MACE-MPA-0 (machine-learned potential) run on SrNb₃O₆ (R3m) (remark: without LO-TO splitting) finished: highest-frequency Γ mode without LO–TO splitting = 450 cm^-1
revPBE run on rutile TiO2 (P42/mnm) (remark: without LO-TO splitting) finished: highest-frequency Γ mode without LO–TO splitting = 755 cm^-1; vs experimental value: highest zone-centre phonon 826 cm⁻¹ (rutile, Raman-active B2g mode)
Stillinger-Weber (force field) run on CdHgTe2 (P3m1), at 4 GPa (remark: without LO-TO splitting) finished: highest-frequency Γ mode without LO–TO splitting = 213 cm^-1
r2SCAN meta-GGA run on beta-brass (CuZn) (Pm-3m) (remark: without LO-TO splitting) finished: highest-frequency Γ mode without LO–TO splitting = 206 cm^-1
PET-OMat-S (machine-learned potential) run on PtPd2Ni (Pmm2) (remark: without LO-TO splitting) finished: highest-frequency Γ mode without LO–TO splitting = 215 cm^-1
PET-OMat-S (machine-learned potential) run on La₂RuTiO₆ (R-3) (remark: without LO-TO splitting) finished: highest-frequency Γ mode without LO–TO splitting = 661 cm^-1
GGA-PBEsol run on α-LiAlO₂ (R-3m), +2.4% equibiaxial strain in (0001), other strain components zero (remark: without LO-TO splitting) finished: highest-frequency Γ mode without LO–TO splitting = 684 cm^-1
GGA-PBE run on AgCuS (Cmcm) (remark: without LO-TO splitting) finished: highest-frequency Γ mode without LO–TO splitting = 304 cm^-1
MACE-MPA-0 (machine-learned potential) run on B2 CoAl, lattice fixed to that of CoGa (remark: without LO-TO splitting) finished: highest-frequency Γ mode without LO–TO splitting = 263 cm^-1
PET-MAD-S 1.6+D3(BJ) (machine-learned potential) run on ZnO (F-43m) (remark: without LO-TO splitting) finished: highest-frequency Γ mode without LO–TO splitting = 397 cm^-1; vs experimental value: ZnO (P63mc): highest zone-centre phonon 552 cm⁻¹ (the silent B1 mode, at 10 K, by inelastic neutron scattering, on a single crystal)
SevenNet-0 (machine-learned potential) run on Pb₂ZrTiO₆ (Fm-3m) (remark: without LO-TO splitting) finished: highest-frequency Γ mode without LO–TO splitting = 787 cm^-1
optB88-vdW run on layered perovskite Sr₂MoO₄ (remark: without LO-TO splitting) finished: highest-frequency Γ mode without LO–TO splitting = 650 cm^-1
GGA-PBEsol run on YGaP2 (P3m1) (remark: without LO-TO splitting) finished: highest-frequency Γ mode without LO–TO splitting = 346 cm^-1
PET-OMAD-S (machine-learned potential) run on Hf₆CN₅ (C2/m) (remark: without LO-TO splitting) finished: highest-frequency Γ mode without LO–TO splitting = 645 cm^-1
PET-OMAD-S (machine-learned potential) run on Zn4SeTe3 (R3m) (remark: without LO-TO splitting) finished: highest-frequency Γ mode without LO–TO splitting = 217 cm^-1
GGA-PBE run on SnSi₃Ge₄ (Pmm2) (remark: without LO-TO splitting) finished: highest-frequency Γ mode without LO–TO splitting = 390 cm^-1
MACE-MPA-0 (machine-learned potential) run on Ti₂IrCu (P4/mmm) (remark: without LO-TO splitting) finished: highest-frequency Γ mode without LO–TO splitting = 266 cm^-1
WC run on In2O (Pn-3m) (remark: without LO-TO splitting) finished: highest-frequency Γ mode without LO–TO splitting = 316 cm^-1
PET-OMat-S (machine-learned potential) run on ThSb₂ (P4/nmm), ε_biax = +1.5% in the (110) plane (remark: without LO-TO splitting) finished: highest-frequency Γ mode without LO–TO splitting = 137 cm^-1
MACE-MPA-0+D3(BJ) (machine-learned potential) run on 2H-WSe2 (P63/mmc), +1.6% uniaxial strain along [1-100] (remark: without LO-TO splitting) finished: highest-frequency Γ mode without LO–TO splitting = 296 cm^-1; vs experimental value: unstrained WSe2 (P63/mmc): highest zone-centre phonon 310 cm⁻¹ (resonant Raman scattering)
LCBOP (force field) run on C, sheet, +4% uniaxial strain in its plane, at right angles to a shortest lattice vector, other dimensions held (remark: without LO-TO splitting) finished: highest-frequency Γ mode without LO–TO splitting = 1445 cm^-1
RPBE run on Bi₂P₂Se₃ (R-3m) (remark: without LO-TO splitting) finished: highest-frequency Γ mode without LO–TO splitting = 346 cm^-1
GGA-PBE run on hexagonal MoP, ε_biax = -2% in the (10-10) plane (remark: without LO-TO splitting) finished: highest-frequency Γ mode without LO–TO splitting = 417 cm^-1; vs experimental value: unstrained MoP (P-6m2): highest zone-centre phonon 409 cm⁻¹ (single crystal, Raman at room temperature)
GFN1-xTB (tight binding) run on InGaPAs (R3m), ε_biax = +2.4% in the (0001) plane (remark: without LO-TO splitting) finished: highest-frequency Γ mode without LO–TO splitting = 311 cm^-1
PET-MAD-S 1.6 (machine-learned potential) run on TiGe (F-43m) (remark: without LO-TO splitting) finished: highest-frequency Γ mode without LO–TO splitting = 255 cm^-1
PET-OMAD-S (machine-learned potential) run on Ba2TiMoO6 (P4/mmm) (remark: without LO-TO splitting) finished: highest-frequency Γ mode without LO–TO splitting = 543 cm^-1
GGA-PBEsol run on ZnHgS₂ (P-4m2), uniaxial [100] strain of +0.75% (remark: without LO-TO splitting) finished: highest-frequency Γ mode without LO–TO splitting = 298 cm^-1
SevenNet-l3i5 (machine-learned potential) run on Au2AgSb (P-6m2) (remark: without LO-TO splitting) finished: highest-frequency Γ mode without LO–TO splitting = 148 cm^-1
SevenNet-l3i5 (machine-learned potential) run on Fe₃Co₂Pd₅ (C2/m) (remark: without LO-TO splitting) finished: highest-frequency Γ mode without LO–TO splitting = 263 cm^-1
PET-OMat-S (machine-learned potential) run on In₂SbCl (Pmn2₁), uniaxial [010] strain of -2% (remark: without LO-TO splitting) finished: highest-frequency Γ mode without LO–TO splitting = 201 cm^-1
PET-OMat-S+D3(BJ) (machine-learned potential) run on TiSiC₂ (R3m), ε_biax = +0.75% in the (0001) plane (remark: without LO-TO splitting) finished: highest-frequency Γ mode without LO–TO splitting = 751 cm^-1
PET-OMat-S (machine-learned potential) run on YCu (Pm-3m) (remark: without LO-TO splitting) finished: highest-frequency Γ mode without LO–TO splitting = 141 cm^-1